Computed values

Formula & Space group & System & Method & Remark & Result & expt. \\
\hline
MgNi$_3$O$_6$ & No. 146 & - & r2SCAN & - & theoretical density 5.41 g/cm^3; atomization energy per atom 4.69 eV atom⁻¹ & - \\
B$_4$Mn$_2$Mo & No. 71 & - & PBE & - & net spin moment 0.49 Bohr magnetons per atom & - \\
CoCrLi$_2$O$_4$ & No. 166 & - & r2SCAN+U & - & V/N 8.4 Å^3/atom & - \\
Br$_4$Cs$_2$I$_2$Ni & No. 139 & - & r2SCAN+rVV10 & - & theoretical density 4.88 g/cm^3; E$_{compound}$ − E$_{competing}$ phases 79 meV atom⁻¹; atomization energy per atom 2.81 eV atom⁻¹ & - \\
C14 Laves phase Tc$_2$Zr & - & - & r2SCAN & - & theoretical density 9.34 g/cm^3; E$_{compound}$ − E$_{competing}$ phases -47 meV atom⁻¹; atomization energy per atom 6.42 eV atom⁻¹; D(E$_F$) 0.90 per eV per atom & - \\
La$_2$Ni$_3$Si$_5$ & No. 72 & - & r2SCAN & - & formation energy per atom -0.77 eV atom⁻¹ & - \\
nickel carbodiimide & No. 194 & - & PBE & - & theoretical density 4.16 g/cm^3; E$_{compound}$ − E$_{competing}$ phases 286 meV atom⁻¹; atomization energy per atom 5.51 eV atom⁻¹ & - \\
TaTe$_4$Ti & No. 10 & - & r2SCAN+rVV10 & - & formation energy per atom -0.61 eV atom⁻¹ & - \\
palladium(II) oxychloride & No. 141 & - & PBE & - & formation energy per atom -0.47 eV atom⁻¹ & - \\
ferric oxide & No. 31 & - & r2SCAN+U & - & theoretical density 4.98 g/cm^3; E$_{compound}$ − E$_{competing}$ phases 112 meV atom⁻¹ & Fe2O3 (trigonal, R-3c): density 5240 kg/m³ (293 K) \\
Mg$_2$O$_6$RuSc & No. 7 & - & r2SCAN & - & formation energy per atom -2.51 eV atom⁻¹ & - \\
CdSiP2 & I-42d & - & r2SCAN & - & theoretical density 3.96 g/cm^3; E$_{compound}$ − E$_{competing}$ phases -114 meV atom⁻¹; atomization energy per atom 3.42 eV atom⁻¹ & density 4 g/cm³ (chalcopyrite) \\
Ca$_3$CuSi$_5$ & No. 189 & - & r2SCAN & - & net spin moment 0.00 Bohr magnetons per atom & - \\
C$_4$FeSc$_3$ & No. 71 & - & r2SCAN & - & modulus of the electron spin polarization P(E$_F$) 0.0 % & - \\
Ni$_2$Si$_2$Y & No. 139 & - & derived from the RPA on formation and cohesion (on PBEsol's orbitals) & - & −ΔH$_f$ per unit mass (RPA) 1.506 kJ/g & - \\
O$_8$Re$_2$V & No. 164 & - & HSE06 & - & computed minimum vertical gap between the valence and conduction bands 1.74 eV & - \\
ReTa & No. 221 & - & r2SCAN & - & modulus of rigidity 160 GPa; Young's modulus (Y) 407 GPa & - \\
TiN & P63/mmc & - & r2SCAN & - & V/N 9.6 Å^3/atom & TiN (Fm-3m): volume 9.51 Å³/atom (diffraction) \\
Ag$_4$TmZn & No. 36 & - & r2SCAN & - & V/N 18.3 Å^3/atom & - \\
barium zirconium selenide & No. 62 & - & r2SCAN+rVV10 & - & modulus of rigidity 31 GPa; Young's modulus (Y) 80 GPa & - \\
platinum(II) bromide & No. 12 & - & r2SCAN+D4 & - & net spin moment 0.00 Bohr magnetons per atom & - \\
Cs$_4$F$_{12}$Mn$_3$ & No. 65 & - & r2SCAN+U & the magnetic order is undecided & largest atomic magnetic moment 4.21 μB; saturation magnetisation μ_0M_s 0.00 T & - \\
N$_2$SrZr & No. 166 & non-spin-polarized & r2SCAN & - & formation energy per atom -1.56 eV atom⁻¹ & - \\
AgCl$_2$Cs & No. 119 & - & r2SCAN & - & V/N 30.8 Å^3/atom & AgCl2Cs (Cmcm): volume 29.84 Å³/atom (diffraction) \\